Computed values

- AgCl (Pm-3m): r2SCAN+rVV10 average volume per atom 19.1 Å3/atom [experiment: AgCl (Fm-3m): volume 21.33 Å³/atom (diffraction)]
- GaInLi2P4Zn2 (#115): hybrid DFT (HSE06) net magnetization 0.00 μB per atom
- C2ScZr (#166), spin-orbit: if heavy: DFT (r2SCAN) ω_log 44.2 meV, clean-limit λ_L (r2SCAN, SOC-corrected where applicable) 39 nm, r2SCAN superconducting coherence length in the clean limit, including any spin-orbit correction 335 nm, spread of the SC gap Δ(k) over the FS (r2SCAN, incl. any SOC correction) 86 %, r2SCAN λ⟨ω²⟩ with spin-orbit correction where applied 1076 meV²
- Li2MgSbScSn (#156): Boltzmann equation in r2SCAN (remark: without scattering by electrons; metallic, and in good metals electrons carry most of the heat; the lattice part leaves out scattering by electrons, so may be too high) κ_L anisotropy (max/min) at room temperature from the r²SCAN phonon BTE 1.06, worst-direction phonon thermal conductivity k_ph at room temperature (Boltzmann transport, r2SCAN) 1.85 W m-1 K-1, orientation-averaged phonon thermal conductivity at room temperature from r²SCAN Boltzmann transport calculations 1.92 W m-1 K-1, r2SCAN orientationally averaged lattice thermal conductivity κ_lat for 50 nm grains at room temperature 1.3 W m-1 K-1
- (10-14)-oriented Bi3O3S surface (#148): DFT (r2SCAN) surface formation energy 0.24 J m-2
- ordered In0.5Al0.5F2 (#74): DFT (r2SCAN) average volume per atom 14.2 Å3/atom
- Co2Sb2TiV (#122): DFT (r2SCAN) formation energy from the elements -0.41 eV atom⁻¹
- SiAsSe3 (R-3): HSE06+D3 net magnetization 0.00 μB per atom
- P2S3Se3Sn (#146): r2SCAN+rVV10 density 3.87 g/cm3, decomposition energy ΔE_d (compound minus competing phases) 8 meV per atom, cohesive energy of the solid 3.39 eV atom⁻¹
- ordered Sr0.5Ca1.5Cd (#191): DFT (r2SCAN) calculated E_g 0.00 eV
- Fe8Co7Ni (P4/mmm), (113) surface: DFT (r2SCAN) surface formation energy 2.77 J m-2
- TlReO4 (I41/a): r2SCAN+rVV10 average volume per atom 17.5 Å3/atom [experiment: TlReO4 (P21/c): volume 18.22 Å³/atom (diffraction)]